Computed values

| compound | space group | case | functional | remark | result | experiment |
|---|---|---|---|---|---|---|
| tetragonal ordered Ga₀.₂Al₀.₈N | I4/m, No. 87 | +1.5% [001] uniaxial strain | GW (G₀W₀@r²SCAN) | - | calculated min. direct gap 5.553 eV | - |
| tetragonal Hf₂CuSb₃ | P4̄m2, No. 115 | - | PET-OMat-S (machine-learned potential) | without LO-TO splitting | maximum zone-center phonon frequency (no LO-TO splitting) 161 cm^-1 | - |
| tetragonal Sn₂CdBeAs₄ | I4̄, No. 82 | - | DFT-r2SCAN | - | volume per atom 25 Å^3/atom | - |
| trigonal CuSrLiF₆ | P312, No. 149 | - | DFT-r2SCAN | - | heat of formation -2.9 eV per atom | - |
| tetragonal CoIrSrB₂ | I4̄m2, No. 119 | - | MACE-MPA-0 (machine-learned potential) | without LO-TO splitting | maximum zone-center phonon frequency (no LO-TO splitting) 593 cm^-1 | - |
| CsCl-type PdSc | - | - | DFT-PBEsol | - | unit-cell parameter a 3.267 Å; D_calc 7.209 g/cm³; ⟨dNN⟩ 2.829 Å; average distance between Sc and its 8 nearest neighbours 2.829 Å | a = 3.283 Å (experimental lattice constant quoted from earlier work) |
| hexagonal GaPtCa | P6₃/mmc, No. 194 | - | SevenNet-l3i5 (machine-learned potential) | - | shear modulus (VRH average) 15.09 GPa; Hill-averaged Young's modulus 41.75 GPa; second-order elastic constant C11 124.6 GPa; second-order elastic constant C12 100.2 GPa; second-order elastic constant C13 54.51 GPa; second-order elastic constant C33 43.17 GPa | - |
| trigonal SnWS₂Se₂ | P3̄m1, No. 164 | at the lattice parameters of VSnS₂Se₂ | BEEF-vdW | - | DOS near EF (about ±0.2 eV) 0.280 states/eV per atom | - |